We ran HSE06 on As_{Sb} in PtSbSe (space group No. 156) (on 1 of 9 sublattice sites) and found that its density of states within about 0.4 eV of the Fermi energy is 0.337 states/eV per atom.

We ran mBJ on Zn3TeSe2 (space group No. 24) (remark: doubtful) and found that its orientationally averaged effective hole mass (harmonic average) is 0.508 m_e.

When BaGaF5 (space group No. 15) is calculated with PBEsol, the average volume per atom is 17.6 Å3/atom. Experimentally, BaGaF5 (P212121) has a volume of 14.02 Å³/atom (diffraction).

We ran PBEsol on Au substituting for Ag (site 3 of 3) in Ag5Cu2 (space group I4/mmm) (1 in 25) and found that its density of states within about 0.4 eV of the Fermi energy is 0.277 states/eV per atom.

We ran r2SCAN on InAl3GaSb5 (space group No. 8) and found that its mean interatomic distance between aluminum and its 4 nearest neighbouring atoms is 2.680 Å and its mean interatomic distance between gallium and its 4 nearest neighbouring atoms is 2.674 Å.

We ran BEEF-vdW on the (11-20) BaTa2O6 surface (space group No. 162) (thickness t = 5.3 Å) (remark: doubtful: it includes the strain energy of another functional's geometry) and found that its E_surf is 0.65 J/m2.

When Pb_{Si} in ScPd5Si (space group No. 123) (on 1 of 4 sublattice sites) is calculated with r²SCAN+rVV10, the density of states within about 0.4 eV of the Fermi energy is 0.209 states/eV per atom.

We ran r²SCAN-L on neutral V_{Hf} in MgHfTi2C (space group No. 123) (30-atom simulation cell) and found that its density of states within about 0.4 eV of the Fermi energy is 0.714 states/eV per atom.

We ran HSE06 on Si_{In} (next to 2 P and 2 Sb) in In4PAsSb2 (space group No. 115) (on 1 of 16 sublattice sites) and found that its theoretical energy separation between the highest filled and lowest empty states is 0.000 eV.

We ran SevenNet-0 (machine-learned potential) on a neutral H interstitial in SrRh2SiAs (space group I4mm) (25-atom cell, from the pure elements) and found that its energy of formation is 0.03 eV.

We ran GFN1-xTB (tight binding) on Bi_{Nb} in NbSi4C5 (space group No. 156) (on 1 of 7 sublattice sites) and found that its density of states within about 0.4 eV of the Fermi energy is 0.289 states/eV per atom.

We ran SevenNet-0 (machine-learned potential) on Cr substituting for Ti (next to 10 Pd and 4 Ti) in Ti3Pd5 (space group P4/mmm) (1 in 12) and found that its substitutional energy is 1.55 eV.

We ran MVS on the (100) surface of Nb2MoGa2 (space group P4/mbm) (6.7 Å film) and found that its WF is 4.35 eV.

We ran LDA on neutral H_{i} in MnCr2GeS6 (space group No. 146) (30-atom simulation cell) (remark: doubtful: the moment doesn't fit the electron count, so bands are partly filled on this k-mesh) and found that its theoretical energy separation between the highest filled and lowest empty states is 0.000 eV.

We ran SOGGA on Pb_{Sn} in PtNi5Sn2 (space group No. 139) (on 1 of 8 sublattice sites) and found that its density of states within about 0.4 eV of the Fermi energy is 0.780 states/eV per atom.

When the (010) Sr3InAlSi2 surface (space group No. 44) (thickness t = 7.2 Å) is calculated with r2SCAN (remark: doubtful), the density of states within about 0.2 eV of the Fermi energy is 0.564 states/eV per atom.